{"formula": "orthorhombic Mn2FePtNi4", "sg": "Pmm2", "xc": "PET-OMat-S (machine-learned potential)", "formation energy from the elements [eV per atom]": -0.14}
{"formula": "monoclinic Cd4SSe3", "sg": "Cm", "case": "+3% uniaxial strain along [010], other dimensions held", "xc": "RPBE", "harmonic mean of the directional hole effective masses [m_e]": 0.257, "energy difference ΔE with respect to the unstrained lattice [meV atom⁻¹]": 5.568, "σ (uniaxial, tension positive) [GPa]": 1.970}
{"formula": "monoclinic TiSi2O6", "sg": "C2", "case": "+0.5% biaxial strain in the (100) plane", "xc": "MACE-MPA-0 (machine-learned potential)", "volume [A^3/atom]": 15.3}
{"formula": "orthorhombic Rb2TaNbO6", "sg": "Pmm2", "case": "at 5 GPa", "xc": "GGA-PBEsol", "average electron effective mass [m_e]": 0.43}
{"formula": "hexagonal MoPBr", "sg": "P-6m2", "xc": "PBE+D3(BJ)", "lattice parameter a [Å]": 3.189, "c lattice constant [Å]": 12.16, "density ρ [g cm⁻³]": 6.415, "average nearest-neighbour interatomic distance [Å]": 2.534, "shortest Mo nearest-neighbour distance [Å]": 2.437, "distance from molybdenum to the furthest atom in its first coordination sphere [Å]": 2.630}
{"formula": "tetragonal Ba2TiSnO6", "sg": "P4/mmm", "case": "-1.5% biaxial strain in the (001) plane, other dimensions held", "xc": "GGA-PBEsol", "⟨σ∥⟩ (tension positive) [GPa]": -6.430}
{"formula": "Ga4PBi2Sb", "sg": "I-42m", "case": "at 0.5 GPa", "xc": "PET-MAD-S 1.6+D3(BJ) (machine-learned potential)", "volume [A^3/atom]": 27.2}
{"formula": "rhombohedral TiMoN2", "sg": "R-3m", "xc": "LAK", "near-Fermi-level density of states (DOS, window half-width ≈ 0.2 eV) [states/eV per atom]": 0.479, "mean Fermi speed [10⁵ m/s]": 5.621}
{"formula": "monoclinic Co10Pt5Ni", "sg": "Pm", "xc": "GGA-PBEsol", "net spin moment [μB/atom]": 1.28}
{"formula": "monoclinic AlBiFe2O6", "sg": "C2/m", "xc": "r2SCAN meta-GGA", "remark": "not the ground state; doubtful: so small a gap may close between the k-points", "calculated E_gap [eV]": 0.05}
{"formula": "cubic NbRh3", "sg": "Pm-3m", "xc": "GGA-PBE", "compression modulus [GPa]": 253}
{"formula": "BN", "case": "2D sheet, -1.5% biaxial strain in its plane", "xc": "GGA-PBEsol", "energy difference ΔE with respect to the unstrained lattice [meV atom⁻¹]": 14.52, "avg. in-plane σ2D (tension > 0) [N/m]": -5.808}
{"formula": "rock-salt CsI", "case": "-3% biaxial strain in the (001) plane", "xc": "HSE06 hybrid DFT", "calculated E_gap [eV]": 5.12, "experimental value": "unstrained CsI (B2 (CsCl-type), Pm-3m): band gap = 6.3 eV"}
{"formula": "tetragonal CuBi2", "sg": "I4/mmm", "xc": "PBE+D3(BJ)", "volume [A^3/atom]": 23.9}
{"formula": "GaSbSe2Te", "case": "2D sheet", "xc": "GGA-PBEsol", "remark": "doubtful", "electron affinity (EA) [eV]": 4.93}
{"formula": "cubic ZrTi", "sg": "Pm-3m", "xc": "GGA-PBE", "lattice parameter a [Å]": 3.419, "density ρ [g cm⁻³]": 5.779, "average nearest-neighbour interatomic distance [Å]": 2.961, "shortest Ti nearest-neighbour distance [Å]": 2.961, "distance from titanium to the furthest atom in its first coordination sphere [Å]": 2.961}
{"formula": "BaFe2S3", "sg": "Cmcm", "xc": "AM05", "calculated E_gap [eV]": 0.00, "experimental value": "band gap = 0.16 eV (Arrhenius fit of resistivity)"}
{"formula": "monoclinic In2Al2S3Se", "sg": "Pm", "case": "+1.5% biaxial strain in the (010) plane", "xc": "HSE06@PBE", "calculated E_gap [eV]": 2.11}
{"formula": "cubic Li2AuSb", "sg": "F-43m", "xc": "revPBE", "near-Fermi-level density of states (DOS, window half-width ≈ 0.2 eV) [states/eV per atom]": 0.072}
{"formula": "monoclinic In6P4AsSb", "sg": "Cm", "xc": "r2SCAN meta-GGA", "calculated E_gap [eV]": 0.00}
{"formula": "orthorhombic Sc3In2N5", "sg": "Immm", "xc": "DFT-LDA", "calculated E_gap [eV]": 0.89}
{"formula": "trigonal Sn2GePb", "sg": "P3m1", "case": "-3% uniaxial strain along [0001], other dimensions held", "xc": "GGA-PBEsol", "average nearest-neighbour interatomic distance [Å]": 2.716, "shortest Pb nearest-neighbour distance [Å]": 2.688, "distance from lead to the furthest atom in its first coordination sphere [Å]": 2.806}
{"formula": "trigonal GaB2N2P", "sg": "P3m1", "case": "at 8 GPa", "xc": "GGA-PBEsol", "average electron effective mass [m_e]": 0.41}
{"formula": "Ba3NBi", "sg": "Pm-3m", "xc": "GGA-PBEsol", "volume [A^3/atom]": 32.7}